Simulation summary

Al4N3P (Amm2) by r2SCAN → volume per atom 12.6 Å³ per atom
Y2TeO6 (I-42m) by revTPSS → volume per atom 14.5 Å³ per atom [experimental value: Y2TeO6 (P212121): volume 13.08 Å³/atom (293 K, diffraction)]